Computed values

formula, space group, case, functional, result, measured
antiperovskite Sr3PbO, Pm-3m, +1% biaxial strain in the (110) plane, HSE, average volume per atom 28.1 Å3/atom, unstrained Sr3PbO (Pm-3m): volume = 27.32 Å³/atom (diffraction)
Pb3SiGe8, P1, -, PET-OMat-S (machine-learned potential), polycrystalline shear wave velocity 2.084 km/s; Θ_D (elastic) 227.3 K, -
HfNbRh6, P4/mmm, -, GGA-PBEsol, N(E) within ~0.2 eV of E_F 0.649 states/eV per atom; Hill-averaged shear modulus G_H 148.2 GPa; isotropic Young's modulus in the Voigt–Reuss–Hill (VRH) scheme 374.5 GPa; elastic stiffness c11 484.6 GPa; elastic stiffness c12 113.9 GPa; elastic stiffness c13 193.2 GPa, -
B3 calcium telluride, -, -, AFQMC, E_coh per atom 3.671 eV atom⁻¹, CaTe (Fm-3m): cohesive energy = 662 kJ/mol (heats of formation)